Calculated properties

PtNiGeSi [P21/m], -2.25% biaxial strain in the (100) plane; DFT-PBEsol; average DOS within approximately ±0.2 eV of the Fermi level: 0.320 states/eV per atom
SnMoTe₄ [P6̄m2, no. 187]; LAK; average DOS within approximately ±0.2 eV of the Fermi level: 0.341 states/eV per atom
Sr2TiRuO6 [P4/mmm], at 6 GPa; DFT-PBEsol; average DOS within approximately ±0.2 eV of the Fermi level: 0.353 states/eV per atom
vanadium(IV) oxide [I4₁/amd, no. 141]; DFT-PBE; average DOS within approximately ±0.2 eV of the Fermi level: 0.668 states/eV per atom; spin polarisation of the electronic states near the Fermi level: 98.86 %; largest single-site spin moment (m_max): 0.865 μB; energy relative to the I4/mmm phase: 48.27 meV per atom
RuNi₂Ga [Fm3̄m, no. 225], pressurized to 4 GPa; DFT-PBE; average DOS within approximately ±0.2 eV of the Fermi level: 1.411 states/eV per atom; mean Fermi speed: 1.602 10⁵ m/s; spin polarisation of the electronic states near the Fermi level: -45.36 %; largest single-site spin moment (m_max): 0.619 μB
TaMo [Cmmm, no. 65], biaxially strained by +2.25% in the (100) plane; DFT-PBE; average DOS within approximately ±0.2 eV of the Fermi level: 0.759 states/eV per atom; mean Fermi speed: 6.271 10⁵ m/s; strain-induced change in total energy: 19.48 meV per atom; half-trace of the in-plane stress tensor (compression negative): 7.768 GPa
CsCl-type TiRh; DFT (LDA); average DOS within approximately ±0.2 eV of the Fermi level: 1.468 states/eV per atom
Ti2CoCu [P4/mmm]; DFT-PBE; average DOS within approximately ±0.2 eV of the Fermi level: 1.222 states/eV per atom; mean Fermi speed: 2.427 10⁵ m/s; spin polarisation of the electronic states near the Fermi level: 2.33 %
PdAu [R-3m]; AM05 (remark: doubtful); average DOS within approximately ±0.2 eV of the Fermi level: 0.621 states/eV per atom
TaNbN2 [P-6m2], +1.5% uniaxial strain along [11-20]; DFT-PBEsol; average DOS within approximately ±0.2 eV of the Fermi level: 0.081 states/eV per atom; strain-induced change in total energy: 3.816 meV per atom; axial stress under uniaxial loading (tensile positive): 7.784 GPa
HfWTi₂Si₄ [Pm, no. 6], +1.6% strain applied along the [100] axis; DFT-PBE; average DOS within approximately ±0.2 eV of the Fermi level: 0.521 states/eV per atom
TiMo₃C₄ [C2/m, no. 12], biaxially strained by -0.5% in the (001) plane; DFT-PBEsol; average DOS within approximately ±0.2 eV of the Fermi level: 0.440 states/eV per atom; strain-induced change in total energy: 1.237 meV per atom; half-trace of the in-plane stress tensor (compression negative): -3.604 GPa
bcc metallic lithium; PW91; average DOS within approximately ±0.2 eV of the Fermi level: 0.473 states/eV per atom; mean Fermi speed: 8.445 10⁵ m/s; G_Hill: 4.21 GPa; E_VRH: 11.44 GPa; second-order elastic constant C11: 13.71 GPa; second-order elastic constant C12: 13.35 GPa [measured: shear modulus = 4.4 GPa (Voigt-Reuss-Hill average of measured elastic constants), Young's modulus = 11.4 GPa (β (bcc, A2)), C11 = 14.2 GPa (298 K), C12 = 11.4 GPa (300 K)]
Cu6AlGa [Pmm2]; DFT-PBE; average DOS within approximately ±0.2 eV of the Fermi level: 0.317 states/eV per atom
Be₂RuPt [P4/mmm, no. 123], pressurized to 2 GPa; vdW-DF-cx; average DOS within approximately ±0.2 eV of the Fermi level: 0.588 states/eV per atom
Ag4AsI [I4/mmm]; revTPSS; average DOS within approximately ±0.2 eV of the Fermi level: 0.364 states/eV per atom
α-ZrSi [Pnma]; DFT-PBEsol; average DOS within approximately ±0.2 eV of the Fermi level: 0.265 states/eV per atom
HfZrW₄ [F4̄3m, no. 216], biaxially strained by +4.5% in the (001) plane; TPSS; average DOS within approximately ±0.2 eV of the Fermi level: 0.474 states/eV per atom
HgCuSTe [P3m1, no. 156]; DFT-PBEsol; average DOS within approximately ±0.2 eV of the Fermi level: 0.430 states/eV per atom; mean Fermi speed: 4.722 10⁵ m/s
Hf₂Zr₂NbN₅ [I4/mmm, no. 139]; DFT (r2SCAN); average DOS within approximately ±0.2 eV of the Fermi level: 0.289 states/eV per atom
TiNiSi₂ [Pmn2₁, no. 31]; DFT-PBE; average DOS within approximately ±0.2 eV of the Fermi level: 0.364 states/eV per atom
CdSe [Fm-3m]; AM05 (remark: doubtful); average DOS within approximately ±0.2 eV of the Fermi level: 0.198 states/eV per atom
LuRu₃B₂ [P6/mmm, no. 191]; DFT (r2SCAN); average DOS within approximately ±0.2 eV of the Fermi level: 0.600 states/eV per atom
ScGa₂P₂As [P6̄m2, no. 187], constrained to the ScIn₂P₂As lattice; PBE+D3(BJ); average DOS within approximately ±0.2 eV of the Fermi level: 0.205 states/eV per atom